Simulation summary

Formula & Symmetry & Case & Theory & Remark & Result & measured \\
\hline
trigonal PbSiGe2 & P3m1, no. 156 & -2.25% uniaxial strain along [11-20], other dimensions held & GGA-PBEsol & - & nearest-neighbor distance averaged over all atoms 2.473 angstrom; shortest Ge–neighbor distance in the first coordination shell 2.402 angstrom; longest Ge bond length in the first coordination shell 2.708 angstrom & - \\
HfZrWC & P-6m2 & - & r²SCAN & - & near-Fermi-level density of states (DOS, window half-width ≈ 0.2 eV) 0.799 states/eV per atom & - \\
TaReSe4 & P2/m & - & DFT-LDA & - & near-Fermi-level density of states (DOS, window half-width ≈ 0.2 eV) 0.333 states/eV per atom & - \\
tetragonal Ni3Pt3FePd & P-4m2, no. 115 & - & PET-OMat-S (machine-learned potential) & - & bulk modulus K 193 GPa & - \\
Zr2SSe3 & P3m1 & - & GFN1-xTB (tight binding) & doubtful: it relaxed to a cell whose proportions differ from the given one's by over 8% & near-Fermi-level density of states (DOS, window half-width ≈ 0.4 eV) 0.614 states/eV per atom; G_Hill 14.70 GPa; polycrystalline Young's modulus (Hill) 40.02 GPa; elastic constant C11 104.3 GPa; elastic constant C12 46.58 GPa; elastic constant C13 20.27 GPa & - \\
hexagonal Ag3Br2I & P-6m2, no. 187 & - & GGA-PBEsol & - & lowest zone-centre optic mode frequency (negative when imaginary) -26.39 cm^-1 & - \\
hexagonal Ni3Ta3Ge2Si & P-6, no. 174 & - & MACE-MPA-0 (machine-learned potential) & without LO-TO splitting & top zone-centre optical mode 386 cm^-1 & - \\
PtSeTe & P3m1 & - & PET-OMat-S (machine-learned potential) & doubtful: it includes the strain energy of another functional's geometry & heat of formation -0.4 eV atom⁻¹ & - \\
orthorhombic Tl2Sc3Mg3 & Amm2, no. 38 & - & MACE-MPA-0 (machine-learned potential) & - & G_Hill 18.43 GPa; polycrystalline Young's modulus (Hill) 48.69 GPa & - \\
hexagonal AlInCu2Pt2 & P-6m2, no. 187 & - & DFT-LDA & - & DOS(E_F) 0.298 states/eV per atom & - \\
monoclinic SnGeBi2Sb2S8 & P2, no. 3 & - & AM05 & - & theoretical energy band gap 0.0 eV & - \\
tetragonal TiHfPb2O6 & P4mm, no. 99 & - & TPSS & doubtful & CBM effective mass 0.97 m_e & - \\
diamond-cubic Ge & - & - & r²SCAN & - & theoretical energy band gap 0.4 eV & - \\
TiS2 & - & 2D sheet & GFN1-xTB (tight binding) & - & in-plane ⟨Y_2D⟩ 50.24 N/m & - \\
hexagonal AuKO & P6_3/mmc, no. 194 & - & SevenNet-0 (machine-learned potential) & - & volume 21 Å³ per atom & - \\
anatase (TiO2) & - & -3% biaxial strain in the (110) plane, other dimensions held & RPBE & - & theoretical lowest direct bandgap 2.431 eV & unstrained TiO2 (anatase, I41/amd): smallest direct gap = 3.5 eV \\
hexagonal TaP & P-6m2, no. 187 & on the lattice of MoP & r²SCAN & without LO-TO splitting & top zone-centre optical mode 417 cm^-1 & unstrained TaP (I41md): highest zone-centre phonon = 411 cm⁻¹ (single crystal, Raman at room temperature) \\
monoclinic AlInS3 & Cm, no. 8 & -3% uniaxial strain along [010], other dimensions held & PBE+D3(BJ) & - & lowest zone-centre optic mode frequency (negative when imaginary) 48.28 cm^-1; direction-averaged optical dielectric constant 6.955; n_avg (long-wavelength limit, mean over directions) 2.637 & - \\
monoclinic NiTi7Si8 & Pm, no. 6 & - & GGA-PBEsol & - & shortest Ni–neighbor distance in the first coordination shell 2.298 angstrom; longest Ni bond length in the first coordination shell 2.489 angstrom & - \\
AlB2-type LuSi2 & - & - & r²SCAN & - & near-Fermi-level density of states (DOS, window half-width ≈ 0.2 eV) 0.541 states/eV per atom; Fermi-surface average of v_F 7.386 10⁵ m/s & - \\
Sn4PbSi3 & Pmm2 & - & r²SCAN & - & volume 30 Å³ per atom & - \\
monoclinic NaRbH2O2 & Pm, no. 6 & +3% biaxial strain in the (001) plane & GGA-PBE & - & strain energy 3.439 meV/atom; half-trace of the in-plane stress tensor (compression negative) 1.007 GPa & - \\
monoclinic BiNaO2 & C2/c, no. 15 & - & GGA-PBE & without LO-TO splitting & top zone-centre optical mode 457 cm^-1 & - \\
trigonal VNbN2 & P3m1, no. 156 & - & GGA-PBE & - & volume 12 Å³ per atom & - \\
rhombohedral ZnGeN2 & R3m, no. 160 & +2.25% shear strain between [11-20] and [1-100] & mBJ & doubtful: the gap is so narrow that the bands may be crossed or inverted & theoretical energy band gap 0.0 eV & unstrained ZnGeN2 (orthorhombic, Pna21): band gap = 3.3 eV (direct) \\
tetragonal CdMgGe2P4 & I-4, no. 82 & +1.2% biaxial strain in the (001) plane & PET-OMat-S (machine-learned potential) & - & strain energy 1.798 meV/atom; half-trace of the in-plane stress tensor (compression negative) 1.036 GPa & - \\
orthorhombic AlIn2SbAs2 & Imm2, no. 44 & - & RPBE & - & theoretical energy band gap 0.0 eV & - \\
rhombohedral ScIn3O6 & R3, no. 146 & - & GGA-PBE & - & theoretical energy band gap 2.2 eV & - \\
ScIn2AlO6 & Cm & - & GGA-PBE & - & theoretical lowest direct bandgap 2.156 eV & - \\
AlCl3 & - & 2D sheet, -2% biaxial strain in its plane & r²SCAN & without LO-TO splitting & top zone-centre optical mode 509 cm^-1 & - \\
monoclinic ordered In1.5Al0.5O3 & Cm, no. 8 & - & MACE-MPA-0+D3(BJ) (machine-learned potential) & - & G_Hill 46.65 GPa; polycrystalline Young's modulus (Hill) 123.3 GPa; VRH Poisson's ratio 0.322; polycrystalline P-wave velocity 5.461 km/s; shear sound speed (polycrystalline) 2.799 km/s; Debye temperature from elastic constants 396.6 K & - \\
TiW2NbSi4 & Pmm2 & +2.4% uniaxial strain along [100] & GGA-PBE & - & volume 15 Å³ per atom & - \\